## ordered Mg0.25Cd0.375Zn0.375O (space group No. 156)
SevenNet-0 (machine-learned potential) results
remark: without LO-TO splitting
top optical phonon: 558 cm-1

## TiWTa2 (space group No. 12), ordered C2/m structure with 44% unlike-atom pairs
EAM (force field) results
volume: 17.3 Å³/atom

## cubic perovskite CsPbI3
TPSS results
volume: 52.4 Å³/atom
measured: CsPbI3 (Pnma): volume = 47.46 Å³/atom (295 K, diffraction)

## CoNiTi2O6 (space group No. 146)
DFT-PBE results
energy of formation: -2.10 eV/atom